When Ni substituting for Pd in PdAu2Zn5 (C2/m) (1 in 4) is calculated with r2SCAN meta-GGA, the lattice constant a is 5.872 Å, the lattice constant b is 5.847 Å, the lattice constant c is 7.433 Å, the mean distance from the doped site to its 14 nearest neighbours is 2.786 Å and the change in volume per atom is -1.062 %. We ran HSE06 hybrid DFT on Ba4Ta2O9 (P63/m) and found that its lattice constant a is 6.096 Å and its lattice constant c is 16.50 Å. Experiment gives Ba4Ta2O9 (P63/m) a = 6.189, c = 16.128 Å (diffraction).